| Compound | Symmetry | System | Theory | Remark | Cell volume per atom [Å3/atom] | expt. |
|---|---|---|---|---|---|---|
| zinc-blende SiGe | F-43m | +0.5% biaxial strain in the (001) plane | DFT-PBEsol | - | 21.4 | - |
| MnPtSb | F4̄3m | - | DFT-PBE | - | 20.1 | volume 19.86 Å³/atom (diffraction) |
| VW₃S₈ | Pmm2 | pressurized to 8 GPa | r2SCAN+D3(BJ) | - | 15.9 | - |
| orthorhombic LaMnO₃ | - | (001) biaxial strain, ε = +1.6% | DFT-PBEsol | - | 11.9 | unstrained LaMnO3 (Pnma): volume 12.14 Å³/atom (diffraction) |
| Sb₂Te₃ | R3̄m | (0001) biaxial strain, ε = +3% | PBE+D3(BJ) | - | 32.3 | unstrained Sb2Te3 (R-3m): volume 31.24 Å³/atom (diffraction) |
| LiAsO₃ | R3m | - | rVV10 | - | 14.7 | LiAsO3 (R-3): volume 9.48 Å³/atom (diffraction) |
| t-Se | - | - | PBE+D3+SOC | doubtful: it relaxed to a cell whose proportions differ from the given one's by over 8% | 26.0 | volume 26.10 Å³/atom (diffraction) |
| ZrSi₃C₂Ge₂ | Cm | - | DFT-PBE | - | 15.2 | - |
| Hf₃SiO₈ | C2/m | - | DFT-PBE | - | 11.4 | - |
| Sr₂SnZrO₆ | P4/mmm | - | rigid-ion Morse (force field) | - | 13.9 | - |
| PbSb₂Te₄ | R3̄m | - | DFT (LDA) | - | 31.9 | - |
| B2 MgSc | - | - | DFT-PBEsol | - | 22.6 | - |